First-principles data

With r2SCAN+rVV10, we obtain for Pb$_3$Sb$_2$O$_8$ (space group No. 12) ((001)-plane biaxial strain: -1.5%) an average volume per atom of 15.8 Å³ per atom.
Calculations on YScInN$_3$ (space group No. 44) with hybrid DFT (HSE06) yield a calculated electronic band gap of 2.27 eV.
Calculations on B1 barium monoxide with GLLB-SC yield an electron band mass of 0.53 m₀. In experiments on BaO (phase not stated), the electron mass is 0.86 m_e (500 to 700 K, polaron, Hall mobility).
With DFT-PBEsol, we obtain for CdIn$_4$P$_4$S (space group No. 160) ((0001)-plane biaxial strain: -1%) an average volume per atom of 25.0 Å³ per atom.
Calculations on Hf$_5$Zn$_2$Al (space group No. 139) (keeping the Ti$_5$Zn$_2$Al lattice) with PET-MAD-S 1.6 (machine-learned potential) yield a Hill shear modulus of 77.41 GPa, an aggregate Young's modulus Y (VRH) of 205.3 GPa, an elastic tensor component C$_{11}$ of 263.3 GPa, an elastic tensor component C$_{12}$ of 157.8 GPa, an elastic tensor component C$_{13}$ of 169.5 GPa and an elastic tensor component C$_{33}$ of 251.7 GPa.
With DFT-PBEsol, we obtain for CsMnFeO$_6$ (space group No. 163) (remark: not the ground state) a D(E) averaged from about 0.4 eV below to about 0.4 eV above E$_F$ of 0.396 states/eV per atom, a spin polarization ratio near the Fermi energy of 29.93 %, a maximum spin magnetic moment on a single atom of 1.866 μ_B and an energy relative to the ordered P$\bar{3}$1m structure of -1.111 meV/atom.
Calculations on IrSbTe (space group No. 14) with PET-MAD-S 1.6 (machine-learned potential) (remark: without LO-TO splitting) yield a highest phonon wavenumber at q = 0 (without LO–TO splitting) of 212 cm^-1.
With WC, we obtain for ordered Rb$_{0.5}$Li$_{0.5}$HBrCl (space group No. 5) (-1.2% [010] uniaxial strain) a calculated electronic band gap of 4.51 eV.
With DFT (r2SCAN), we obtain for Co$_2$Pt$_4$AuCu (space group No. 99) an E$_f$ of -0.11 eV/atom.
With PET-MAD-S 1.6 (machine-learned potential), we obtain for Ti$_2$WCu$_6$ (space group No. 191) a Hill shear modulus of 60.58 GPa, an aggregate Young's modulus Y (VRH) of 160.3 GPa, an elastic tensor component C$_{11}$ of 270.5 GPa, an elastic tensor component C$_{12}$ of 106.7 GPa, an elastic tensor component C$_{13}$ of 73.51 GPa and an elastic tensor component C$_{33}$ of 306.6 GPa.
Calculations on Hg$_3$Zn$_3$Se$_4$Te$_2$ (space group No. 8) ((100)-plane biaxial strain: -0.8%) with DFT (r2SCAN) yield a calculated electronic band gap of 0.29 eV.
With DFT-PBEsol, we obtain for MgZr$_4$N$_5$ (space group No. 71) a Debye temperature from elastic wave velocities of 733.0 K.
With DFT-PBEsol, we obtain for Mg2Zn2S3Se (space group R3m) an electron band mass of 0.18 m₀.
With LAK, we obtain for CoAl$_6$Ge$_2$ (space group No. 190) (remark: doubtful: it includes the strain energy of another functional's geometry) an energy measured from that of the P$\bar{6}$2m ordering with an unlike-pair fraction of 50% of 189.5 meV/atom.
With HISS, we obtain for Mn5Ge (space group P-62m) a calculated electronic band gap of 0.00 eV.
With hybrid DFT (HSE06), we obtain for TaRh$_2$Al$_5$ (space group No. 8) an average volume per atom of 14.9 Å³ per atom.
With DFT (r2SCAN), we obtain for Ti$_3$TaCo$_4$Si$_4$ (space group No. 25) a D(E) averaged from about 0.4 eV below to about 0.4 eV above E$_F$ of 0.767 states/eV per atom.
With revTPSS, we obtain for Cu2CdSnSe4 (space group Pmm2) (+4.5% shear strain between [001] and [010]) a D(E) averaged from about 0.2 eV below to about 0.2 eV above E$_F$ of 0.083 states/eV per atom.
With PET-OMat-S (machine-learned potential), we obtain for SrPdAl$_3$ (space group No. 107) a lowest zone-center optical phonon frequency (negative if imaginary) of 102.0 cm^-1.
Calculations on USiS (space group No. 129) with DFT (LDA) yield an average volume per atom of 17.6 Å³ per atom. In experiments on it, the volume is 19.59 Å³/atom (diffraction).
With hybrid DFT (HSE06), we obtain for FeTl$_2$ (space group No. 141) a maximum spin magnetic moment on a single atom of 3.126 μ_B.
Calculations on Hf$_2$NbAl (space group No. 63) (-1% [001] uniaxial strain) with MACE-MPA-0 (machine-learned potential) yield an elastic strain energy of 0.938 meV/atom and a uniaxial stress (tension positive) of -1.591 GPa.
Calculations on Pb$_3$CdTe$_4$ (space group No. 166) ((0001)-plane biaxial strain: +1.2%) with DFT-PBEsol yield an electron band mass of 0.13 m₀.
With rev-vdW-DF2, we obtain for AuSe$_2$Br$_6$ (space group No. 2) an average volume per atom of 30.7 Å³ per atom.